Computed values

InAg in P4mm, No. 99, input structure: Cmm2, No. 35 by MACE-MPA-0 (machine-learned potential) (remark: doubtful: it relaxed to a cell whose proportions differ from the given one's by over 8%) -> E_f 0.0 eV per atom
BaSrRu2O6 in Fm-3m, -0.5% biaxial strain in the (111) plane by DFT (PBEsol) -> near-Fermi-level density of states (DOS, window half-width ≈ 0.2 eV) 0.540 states/eV per atom, near-EF spin polarization 7.57 %, maximum local spin moment 0.812 Bohr magnetons, strain energy Es 0.755 meV/atom, half-trace of the in-plane stress tensor (compression negative) -1.555 GPa
NaNO₃ in R32, No. 155 by DFT (PBE) -> static dielectric constant ε0 6 [expt.: NaNO3 (R-3c): static permittivity 5.2 (293 K)]
GdO2 in Fm-3m, at 4 GPa by HSEsol -> calculated Eg 0.0 eV
Mg2CuZnO4 in P4mm by MACE-MPA-0 (machine-learned potential) -> K0 160 GPa
cubic K2SnBr6 in Fm-3m by GLLB-SC -> effective mass of electrons 0.38 m0
bcc Co by DFT-LDA -> near-Fermi-level density of states (DOS, window half-width ≈ 0.2 eV) 1.521 states/eV per atom, Fermi velocity averaged over the Fermi surface 3.008 10⁵ m/s, near-EF spin polarization -81.02 %, maximum local spin moment 1.705 Bohr magnetons [expt.: Co (Im-3m): ordered moment 1.7 μB (film, for Co)]
HfC in P6₃mc, No. 186 by DFT (PBEsol) -> theoretical density 11.05 g/cm^3, average nearest-neighbor distance 2.182 Å, a-axis length 3.781 Å, unit-cell parameter c 9.249 Å, mean bond length between the Hf site and its 4 nearest neighbours 2.207 Å [expt.: HfC (Fm-3m): density 12.7 g/cm³ (ceramic, 298 K)]
ZrAg₂SrS₄ in Cmm2, No. 35 by r2SCAN meta-GGA -> effective mass of electrons 0.63 m0
ordered Hf₀.₅Zr₀.₅ in P-6m2, No. 187, biaxial ε∥ = -4.5%, (0001) plane by TPSS -> near-Fermi-level density of states (DOS, window half-width ≈ 0.2 eV) 1.000 states/eV per atom, Fermi velocity averaged over the Fermi surface 3.087 10⁵ m/s
HgMnPb₂O₄ in P4/mmm, No. 123 by DFT (PBE) (remark: doubtful: the gap is so narrow that the bands may be inverted) -> hole conductivity effective mass (directional harmonic mean) 0.884 m0
Ga₅InAs₆ in R3, No. 146 by SevenNet-0 (machine-learned potential) -> K0 54 GPa
In₄NPAs₂ in R3m, No. 160 by DFT (PBE) -> volume per atom 25 Å³ per atom
Sn₃Ni₂MnO₉ in C2/c, No. 15 by PBE+U -> E_f -1.6 eV per atom
ordered Ga₀.₇₅Al₀.₂₅Sb₀.₅As₀.₅ in Pmm2, No. 25 by DFT (PBEsol) (remark: doubtful: the gap is so narrow that the bands may be inverted) -> hole conductivity effective mass (directional harmonic mean) 0.051 m0
purple plague (AuAl2) in Fm-3m by r2SCAN meta-GGA -> volume per atom 18 Å³ per atom [expt.: volume 18.00 Å³/atom (diffraction)]
WMoN2 in P-3m1, +1.5% uniaxial strain along [1-100] by PET-OMAD-S (machine-learned potential) -> strain energy Es 2.542 meV/atom, uniaxial stress σ (positive in tension) 5.556 GPa
rutile HfO₂ by GW (G0W0@LDA) -> calculated Eg 5.8 eV [expt.: HfO2 (phase not stated): band gap 6.0 eV (gate dielectric)]
ordered Cd₀.₅Hg₀.₅Br₂, freestanding sheet by HSE06 hybrid DFT -> ionisation energy 7.9 eV
ordered Ga₀.₅In₁.₅O₃ in Pm, No. 6, +3% [100] uniaxial strain by PBE+D3(BJ) -> effective mass of electrons 0.16 m0
Mn3Fe3GaGe in P4mm by MACE-MPA-0 (machine-learned potential) -> wavenumber of the lowest-lying optical phonon at the Brillouin zone centre (negative if imaginary) 118.7 cm-1
ordered PtSSe₀.₅Te₀.₅ in Cm, No. 8, -2% [010] uniaxial strain by DFT (PBE) -> near-Fermi-level density of states (DOS, window half-width ≈ 0.4 eV) 0.251 states/eV per atom
ordered Ga₀.₅Al₀.₅As₀.₂₅Sb₀.₇₅ in R3m, No. 160, -1.5% [0001] uniaxial strain by DFT (PBEsol) -> volume per atom 27 Å³ per atom
CuZr in P-6m2, No. 187 by DFT (PBE) -> calculated Eg 0.0 eV
Ni4AgAuSn2 in P4/mmm, +1.5% biaxial strain in the (001) plane by MACE-MPA-0 (machine-learned potential) -> volume per atom 15 Å³ per atom
ZrSiO₄ in Cmmm, No. 65, at 3 GPa by r2SCAN meta-GGA -> hole conductivity effective mass (directional harmonic mean) 1.670 m0
BiSbTe₃, freestanding sheet by DFT (PBEsol) (remark: doubtful) -> hole conductivity effective mass (directional harmonic mean) 0.252 m0
NiPtCoFe in Pmmm, No. 47 by DFT (PBEsol) -> a-axis length 3.584 Å, lattice parameter b 3.606 Å, unit-cell parameter c 3.685 Å, theoretical density 12.85 g/cm^3, average nearest-neighbor distance 2.542 Å, shortest Ni nearest-neighbour distance 2.542 Å
AlGa₂AsSb₂ in P3m1, No. 156, biaxial ε∥ = +0.5%, (0001) plane by DFT-LDA -> strain energy Es 0.539 meV/atom, half-trace of the in-plane stress tensor (compression negative) 0.652 GPa
ordered Sc₀.₅In₀.₅N in C2/m, No. 12, +2.4% [001] uniaxial strain by PET-MAD-S 1.6 (machine-learned potential) -> volume per atom 12 Å³ per atom
ordered PdNi₃Ge₀.₅Si₃.₅ in Pm, No. 6, -0.75% [010] uniaxial strain by DFT (PBEsol) -> volume per atom 13 Å³ per atom
B₂Nb₂SO₇ in Cm, No. 8, biaxial ε∥ = -2%, (010) plane by DFT (PBEsol) -> effective mass of electrons 2.74 m0